First-principles data

At the DFT (PBE) level, B2 SmHg shows a V/N of 27.3 A^3/atom.

According to r2SCAN meta-GGA, NaMn2O3 in C2/m has a V/N of 10.5 A^3/atom.

At the r²SCAN+rVV10 level, Pb2PtI6 in P21/c shows a V/N of 36.7 A^3/atom.

At the r2SCAN meta-GGA level, Y3Ni2RhGa3 in P-62m (non-spin-polarized) shows a V/N of 18.1 A^3/atom.

According to DFT (PBE), BeNb2O4 in Pmc21 has a V/N of 10.8 A^3/atom.

According to r2SCAN meta-GGA, KCuSeF in P4/nmm has a V/N of 21.6 A^3/atom.

According to r2SCAN meta-GGA, CaCdS2 in F-43m has a V/N of 28.1 A^3/atom.

According to r2SCAN meta-GGA, Cs3LaF6 in Fm-3m has a V/N of 26.8 A^3/atom.

At the HSEsol level, NaCuHfS3 in Cmcm shows a V/N of 18.9 A^3/atom.

At the r2SCAN meta-GGA level, scheelite GdVO4 shows a V/N of 12.2 A^3/atom. Measurements on GdVO4 (I41/amd) find a volume of 13.63 Å³/atom (diffraction).

At the r2SCAN meta-GGA level, Mg3MoN4 in Cmcm shows a V/N of 13.3 A^3/atom.

At the r2SCAN meta-GGA level, AgC4N3 in Ima2 shows a V/N of 15.6 A^3/atom.